RbP3O8 [P-3]; DFT-HSE06; calculated energy band gap: 7.2 eV
orthorhombic WMo7F48 [Immm]; HSE06+D3; calculated energy band gap: 6.1 eV
monoclinic Ga3AsS3 [Cm]; DFT-HSE06; calculated energy band gap: 1.9 eV
double perovskite LiLa2RuO6; DFT-HSE06; calculated energy band gap: 2.5 eV
monoclinic Al7W8TcO32 [Cm]; r²SCANh; calculated energy band gap: 0.7 eV
monoclinic Ag8Cd15PdAl8O32 [C2]; DFT-r2SCAN; calculated energy band gap: 0.2 eV
tetragonal ScFeC2 [P4/nmm]; DFT-r2SCAN; calculated energy band gap: 0.0 eV
Ag8Cd4TiSi3Te8Se8 [C2]; G0W0 with spin-orbit coupling; calculated energy band gap: 1.5 eV
monoclinic BiVSb14Te24 [Cm]; r²SCAN+rVV10; calculated energy band gap: 0.0 eV
monoclinic Bi7InSb8O32 [C2]; G0W0 with spin-orbit coupling; calculated energy band gap: 4.1 eV
monoclinic Cd2Si2AsP3 [C2]; r²SCANh; calculated energy band gap: 2.0 eV
tetragonal ZrCu4Si2 [P4_2/mnm]; DFT-r2SCAN; calculated energy band gap: 0.0 eV
tetragonal chromium oxide trifluoride [P4_1]; r²SCAN+U; calculated energy band gap: 2.0 eV
orthorhombic ScSI [Pmmn]; optB86b-vdW; calculated energy band gap: 1.6 eV
orthorhombic CeHf2N4 [Pnma]; r²SCAN+rVV10; calculated energy band gap: 0.3 eV
hexagonal SrIn2As2 [P6_3/mmc]; QSGW; calculated energy band gap: 0.4 eV
Na6TlSr18Ru5O36 [P-3]; DFT-HSE06; calculated energy band gap: 0.8 eV
tetragonal ErBi2O4Cl [P4/mmm]; DFT-HSE06 (remark: 4f levels left out); calculated energy band gap: 2.5 eV
anti-Ruddlesden-Popper Ca4Sb2O [I4/mmm], start: r²SCAN; GW (G₀W₀@r²SCAN); calculated energy band gap: 2.1 eV
rhombohedral Sc2Mg2C [R-3m]; DFT-r2SCAN; calculated energy band gap: 0.0 eV
cubic potassium tantalum oxide; DFT-HSE06; calculated energy band gap: 3.6 eV; vs measured: band gap = 3.6 eV (powder, diffuse reflectance absorption spectroscopy)
hexagonal digallium triselenide [P6_1]; DD-RSH-CAM with spin-orbit coupling; calculated energy band gap: 2.3 eV; vs measured: Ga2Se3 (Cc): band gap = 2.28 eV (optical absorption edge)
monoclinic Al2Te5 [C2/m]; r²SCAN+rVV10; calculated energy band gap: 1.2 eV
orthorhombic CsInTe [Cmcm]; r²SCAN+rVV10; calculated energy band gap: 0.0 eV